DFT results

Compound & Symmetry & Case & Method & Remark & Result & measured \\
\hline
LaAu$_{2}$Si$_{2}$ & I4/mmm & - & optPBE-vdW & - & average volume per atom 20.1 Å^3/atom & volume = 19.15 Å³/atom (diffraction) \\
BaLa & P$\bar{6}$m2 & - & BLYP & doubtful & avg. Fermi velocity v$_{F}$ 2.061 10⁵ m/s & - \\
CaGe & Cmcm & - & r²SCAN & - & minimum optical phonon frequency ω$_{min}$ at the Γ point (imaginary modes negative) 90.47 1/cm & - \\
LiIn$_{4}$F$_{5}$ & I4/m & - & GGA-PBEsol & - & theoretical bandgap energy 0.61 eV & - \\
Ti$_{4}$Cr & I4/m & - & GGA-PBEsol & without LO-TO splitting & maximum zone-center phonon frequency (no LO-TO splitting) 267 1/cm & - \\
Rb$_{2}$AuBi & Cmcm & - & r2SCAN+SOC & - & formation energy from the elements -0.50 eV atom⁻¹ & - \\
Ga$_{3}$P$_{2}$As & C222 & - & HSE & - & theoretical direct band gap 2.127 eV & - \\
PbGe & Imm2 & - & HSEsol & - & electronic DOS in a window of about ±0.2 eV centered on the Fermi energy 0.106 states/eV per atom & - \\
Pt$_{5}$Mg & P4/mmm & - & TPSS & doubtful: it includes the strain energy of another functional's geometry & formation energy from the elements -0.26 eV atom⁻¹ & - \\
MgScPt & I4mm & - & r2SCAN+rVV10 & - & basal-plane ρλ 15.94 10⁻¹⁶ Ω m²; ρλ figure of merit for c-axis transport 44.43 10⁻¹⁶ Ω m² & - \\
Sn$_{2}$Cd$_{4}$SeTe$_{5}$ & P3m1 & - & HISS & - & average volume per atom 28.2 Å^3/atom & - \\
GeNb3C3Sn & Amm2 & - & HSE & - & minimum optical phonon frequency ω$_{min}$ at the Γ point (imaginary modes negative) 77.41 1/cm & - \\
FrK$_{3}$F$_{4}$ & Cmmm & - & r²SCAN & - & formation energy from the elements -2.84 eV atom⁻¹ & - \\
Ni$_{5}$Al$_{3}$ & Im$\bar{3}$m & - & r2SCAN+rVV10 & - & average volume per atom 11.3 Å^3/atom & - \\
Cs$_{2}$RbIr$_{3}$S$_{6}$ & Cm & - & r2SCAN+SOC & doubtful: it includes the strain energy of another functional's geometry & formation energy from the elements -0.83 eV atom⁻¹ & - \\
Mg$_{2}$PtPd & Cmmm & - & DFT-LDA & - & theoretical bandgap energy 0.00 eV & - \\
ZrRh & Pnma & on the lattice of ZrAl & r2SCAN+SOC & - & electronic DOS in a window of about ±0.2 eV centered on the Fermi energy 0.625 states/eV per atom & - \\
Pt5AgP & P4/mmm & - & r²SCAN & - & ρ 17.05 g/cm³; mean NN distance 2.523 angstrom; lattice parameter a 3.917 angstrom; unit-cell parameter c 7.076 angstrom; mean distance d$_{avg}$ of the 12 nearest atoms from the Ag site 2.841 angstrom & - \\
K$_{2}$AgLiTeSe & I2$_{1}$2$_{1}$2$_{1}$ & - & r2SCAN+D4 & - & electron effective mass m* 0.21 m_0 & - \\
β-CsSiH$_{3}$ & - & - & DFT-LDA & without LO-TO splitting & maximum zone-center phonon frequency (no LO-TO splitting) 1887 1/cm & - \\
LaTaGe & P4/nmm & on the lattice of LaZrGe & GGA-PBEsol & - & theoretical bandgap energy 0.00 eV & - \\
La$_{2}$Fe$_{2}$Al$_{2}$C & C2/m & +0.8% biaxial strain in the (001) plane & optB88-vdW & - & electronic DOS in a window of about ±0.2 eV centered on the Fermi energy 0.697 states/eV per atom & - \\
Ag$_{2}$TiCl$_{6}$ & R$\bar{3}$ & on the lattice of Ag2ZrCl6 & GGA-PBEsol & without LO-TO splitting & maximum zone-center phonon frequency (no LO-TO splitting) 311 1/cm & - \\
In$_{3}$GaSb$_{4}$ & Pmm2 & - & GGA-PBEsol & without LO-TO splitting & maximum zone-center phonon frequency (no LO-TO splitting) 200 1/cm & - \\
RbLi₂YCl₆ & R-3, #148 & 2 GPa & revM06 & - & theoretical direct band gap 8.456 eV & - \\
IrNiGe$_{2}$ & Pmc2$_{1}$ & - & PET-OMat-S (machine-learned potential) & - & compression modulus 150 GPa & - \\
HfTaSi$_{2}$ & P4/mmm & on the lattice of HfTaAl2 & SCAN & - & electronic DOS in a window of about ±0.2 eV centered on the Fermi energy 0.574 states/eV per atom & - \\
Ti$_{2}$RhPtIn$_{2}$ & P$\bar{6}$m2 & - & GGA-PBEsol & without LO-TO splitting & maximum zone-center phonon frequency (no LO-TO splitting) 254 1/cm & - \\
ZnTiF$_{6}$ & R$\bar{3}$ & - & HSE & - & average volume per atom 14.4 Å^3/atom & - \\
Zr$_{3}$Ru$_{2}$NiGa$_{3}$ & P$\bar{6}$2m & - & HSE & - & formation energy from the elements -0.74 eV atom⁻¹ & - \\
wurtzite AlP & P63mc & +1.6% biaxial strain in the (0001) plane & r²SCAN & - & lattice parameter a 3.924 angstrom; unit-cell parameter c 6.300 angstrom; ρ 2.291 g/cm³; mean NN distance 2.381 angstrom; shortest P–neighbor distance in the first coordination shell 2.381 angstrom; distance from P to its farthest first-shell neighbor 2.392 angstrom & unstrained AlP (cubic, F-43m): density = 2.4 g/cm³ (300 K) \\
TeSbBr & P3m1 & - & r2SCAN+D3(BJ) & without LO-TO splitting & maximum zone-center phonon frequency (no LO-TO splitting) 194 1/cm & - \\